Calculated properties

cubic CoNb3 (Pm-3n, No. 223), neutral antisite cobalt on the niobium sublattice (Co_Nb), 32-site supercell by r2SCAN+SOC → D(E) averaged from about 0.4 eV below to about 0.4 eV above EF 0.987 states/eV per atom
BSe (P-3m1), sheet, 1 layer by HSE06+D3 → theoretical band gap 3.88 eV
hexagonal IrSc6As2 (P-62m, No. 189), (10-10) facet, film thickness 6.3 Å by hybrid DFT (HSE06) → theoretical band gap 0.00 eV
KAuTe2 (P4/mbm), (100) surface, 8.0 Å film by WC → ionization energy 5.31 eV
monoclinic Sn5PbSe5S (Cm, No. 8) by DFT (r2SCAN) → ΔHf -0.45 eV atom⁻¹
Pb4S3Te (Fmmm) by hybrid DFT (HSE06) → ΔHf -0.49 eV atom⁻¹
cubic AgNi4Zr (F-43m, No. 216), copper substitutional on silver (Cu_Ag), substituted fraction x = 1/4 by MS0 → D(E) averaged from about 0.4 eV below to about 0.4 eV above EF 0.611 states/eV per atom
monoclinic Ni2PdCoFe2 (C2/m, No. 12), (100) facet, film thickness 3.8 Å by DFT-PBEsol → surface energy per unit area 2.49 J m⁻²
tetragonal RuCoV2 (P4/mmm, No. 123) by DFT (r2SCAN) (remark: doubtful: the cells may be in different spin or electronic states, so their differences needn't come from the stated change) → enthalpy of mixing ΔH_mix from the Pm-3m end members VRu and VCo -17.70 meV per atom
orthorhombic Al2GaB2N5 (Imm2, No. 44), zinc substitutional on gallium (Zn_Ga), substituted fraction x = 1/5 by hybrid DFT (HSE06) → theoretical largest energy gap near the Fermi level 2.920 eV, theoretical HOMO-LUMO energy gap ΔEHL 0.913 eV, M_tot per cell 1 μ_B, largest single-site spin moment (m_max) 0.284 μ_B
trigonal Mn3Cr2V4 (P-3m1, No. 164), (0001) facet, film thickness 14.9 Å by hybrid DFT (HSE06) → work function Φ 4.17 eV
NiAg2Al4 (I4mm), (100) surface, 5.7 Å film by DFT-PBEsol (remark: doubtful: the cells may differ in a second way, such as a distortion that only some of them made, so their differences needn't come from the stated change) → D(E) averaged from about 0.2 eV below to about 0.2 eV above EF 0.366 states/eV per atom
orthorhombic Zn2AuLaSi (Imm2, No. 44) by SevenNet-0 (machine-learned potential) (remark: without LO-TO splitting) → highest-frequency Γ mode without LO–TO splitting 267 1/cm
monoclinic Ga3PAs2 (Pm, No. 6), neutral antisite gallium on the arsenic sublattice (Ga_As) (site 2 of 4), 24-atom supercell, referenced to the pure elements by PBEsol+D3(BJ) (remark: doubtful) → defect formation energy 1.72 eV
tetragonal V5S4 (I4/m, No. 87), iodine substitutional on sulfur (I_S), substituted fraction x = 1/12 by DFT (r2SCAN) → cell length a 9.006 Å, c-axis lattice parameter 3.207 Å, mean dopant-site bond length (CN = 6) 2.674 Å, relative variation of the volume per atom 2.953 %
triclinic MoV2Se6 (P-1, No. 2), tantalum substitutional on molybdenum (Ta_Mo), substituted fraction x = 1/4 by r2SCAN+D3(BJ) → ΔE_sub -0.83 eV
orthorhombic ZnSiN2 (Pna21), Bi substituting for Zn, 1 in 8 by PET-OMat-S (machine-learned potential) → ΔE_sub 4.26 eV
In3AlGa2P6 (Cm) by GFN1-xTB (tight binding) → average volume per atom 23.9 Å³/atom
hexagonal FeTaB4 (P6/mmm, No. 191), (11-20) facet, film thickness 6.2 Å by DFT-PBEsol → magnetic moment 0.16 μ_B/atom
Ti6CN (P-31c), neutral Ti vacancy, 48-atom cell by DFT (r2SCAN) → D(E) averaged from about 0.4 eV below to about 0.4 eV above EF 0.860 states/eV per atom
monoclinic CoLaC (P2_1/c, No. 14), (010) facet, film thickness 9.4 Å by DFT (r2SCAN) → mean distance to the closest neighbouring atom 2.066 Å, film thickness measured between the outermost atomic centers 8.327 Å, minimum distance between any two atoms 1.789 Å
cubic GaCuNiRh (F-43m, No. 216) by DFT (r2SCAN) → D(E) averaged from about 0.2 eV below to about 0.2 eV above EF 0.362 states/eV per atom, average band velocity magnitude at EF 4.951 10⁵ m/s
rhombohedral ordered Cd0.8Zn0.2O (R3m, No. 160) by hybrid DFT (HSE06) → theoretical largest energy gap near the Fermi level 1.117 eV, theoretical HOMO-LUMO energy gap ΔEHL 1.117 eV; vs measured: Cd0.8Zn0.2O (alloy, Fm-3m): optical gap 2.52 eV (film, Optical gap)
laitakarite (Bi4Se3), chromium substitutional on bismuth (Cr_Bi) (6-fold site), substituted fraction x = 1/16 by r2SCAN+D3(BJ) (remark: doubtful: the moment doesn't fit the electron count, so bands are partly filled on this k-mesh) → M_tot per cell 3.437 μ_B, largest single-site spin moment (m_max) 3.437 μ_B